DFT results

* AlNbN2 in R-3m: PBEsol cell volume per atom 9.4 Å³ per atom
* cubic ordered Si0.75Ge0.25C in No. 215: r2SCAN+D3(BJ) cell volume per atom 10.7 Å³ per atom
* Li2TeO3 in C2/c: PBE+D3(BJ) cell volume per atom 13.0 Å³ per atom; vs experiment: Li2TeO3 (C2/m): volume = 27.53 Å³/atom (diffraction)
* monoclinic titanium orthosilicate in No. 3: rigid-ion Morse (force field) cell volume per atom 15.5 Å³ per atom